{"formula": "monoclinic BiScS₃(1 0 0) surface", "sg": "P2₁/m, No. 11", "case": "18.3 Å film", "xc": "DFT-HSE06", "calculated energy gap [eV]": 1.3}
{"formula": "monoclinic Bi₃Sb₅P₆Se₂", "sg": "Cm, No. 8", "xc": "DFT-HSE06", "remark": "doubtful: it relaxed to a cell whose proportions differ from the given one's by over 8%", "calculated energy gap [eV]": 0.0}
{"formula": "Cu2SiS3", "sg": "Cmc21", "case": "(110) surface, 10.9 Å film", "xc": "HISS", "calculated energy gap [eV]": 3.0, "experiment": "bulk Cu2SiS3 (Cc): band gap = 2.56 eV (powder)"}
{"formula": "tetragonal NbScGe(0 0 1) surface", "sg": "P4/nmm, No. 129", "case": "14.8 Å film", "xc": "DFT-r2SCAN", "calculated energy gap [eV]": 0.0}
{"formula": "orthorhombic Bi₂ZnSrBa", "sg": "Cmc2₁, No. 36", "xc": "DFT-HSE06", "calculated energy gap [eV]": 0.4}
{"formula": "Mo2S3Se", "sg": "Pmc21", "case": "sheet, 1 layer", "xc": "HSE06+D3", "calculated energy gap [eV]": 2.2, "experiment": "Mo2S3Se (alloy, P63/mmc): optical gap = 1.79 eV (1 layer, photoluminescence)"}
{"formula": "monoclinic Cd₂MgCl₆", "sg": "C2/m, No. 12", "case": "sheet, 1 layer", "xc": "TASK", "calculated energy gap [eV]": 6.1}
{"formula": "tetragonal CuPt₅(1 1 0) surface", "sg": "P4/mmm, No. 123", "case": "7.8 Å film", "xc": "DFT-HSE06", "calculated energy gap [eV]": 0.0}
{"formula": "orthorhombic Zr₃GeO(1 0 0) surface", "sg": "Cmcm, No. 63", "case": "3.5 Å film", "xc": "DFT-HSE06", "calculated energy gap [eV]": 0.0}
{"formula": "orthorhombic Ti₅C₂N₃", "sg": "Immm, No. 71", "xc": "DFT-HSE06", "calculated energy gap [eV]": 0.0}
{"formula": "orthorhombic VTi₂Si₂Ge", "sg": "Cmmm, No. 65", "xc": "DFT (LDA)", "calculated energy gap [eV]": 0.0}
{"formula": "CdCl2-type CoCl₂", "case": "sheet, 2 layers", "xc": "DFT-PBEsol", "remark": "doubtful: the gap is so narrow that the bands may be crossed or inverted", "calculated energy gap [eV]": 0.0, "experiment": "CoCl2 (R-3m): band gap = 3.9 eV (film, 1 layer, scanning tunnelling spectroscopy at low temperature)"}
{"formula": "Y2Al", "sg": "Pnma", "case": "(001) surface, 4.7 Å film", "xc": "mBEEF", "calculated energy gap [eV]": 0.0}
{"formula": "trigonal Zr₃HfSb₂P₂(112̄0) surface", "sg": "P3m1, No. 156", "case": "9.5 Å film", "xc": "DFT-HSE06", "calculated energy gap [eV]": 0.0}
{"formula": "tetragonal PdPt₄Fe₅", "sg": "P4/mmm, No. 123", "xc": "PBEsol+DMFT", "calculated energy gap [eV]": 0.0}
{"formula": "Hg2As3Br", "sg": "C2/c", "xc": "DFT (LDA)", "calculated energy gap [eV]": 0.8}
{"formula": "hexagonal AlZrHf", "sg": "P6₃/mmc, No. 194", "xc": "DFT-r2SCAN", "calculated energy gap [eV]": 0.0}
{"formula": "monoclinic MnBaAs₂O₈(1 0 0) surface", "sg": "C2/m, No. 12", "case": "8.1 Å film", "xc": "DFT-r2SCAN", "remark": "not the ground state; doubtful", "calculated energy gap [eV]": 1.0}
{"formula": "trigonal NiCo₂Fe₃(112̄0) surface", "sg": "P3m1, No. 156", "case": "3.7 Å film", "xc": "DFT-r2SCAN", "remark": "not the ground state", "calculated energy gap [eV]": 0.0}
{"formula": "V3W3Mo", "sg": "P-1", "case": "(010) surface, 12.6 Å film", "xc": "DFT-HSE06", "calculated energy gap [eV]": 0.0}
{"formula": "tetragonal CaKP", "sg": "P4/nmm, No. 129", "xc": "r2SCANh", "calculated energy gap [eV]": 2.6}
{"formula": "tetragonal AlAg₇(1 0 0) surface", "sg": "I4/mmm, No. 139", "case": "10.1 Å film", "xc": "r2SCAN+SOC", "calculated energy gap [eV]": 0.0}
{"formula": "tetragonal ZnAu₂Y₃", "sg": "P4/mmm, No. 123", "xc": "DFT-r2SCAN", "calculated energy gap [eV]": 0.0}
{"formula": "hexagonal ZnCdMgS₃", "sg": "P6₃mc, No. 186", "xc": "EV93", "calculated energy gap [eV]": 2.4}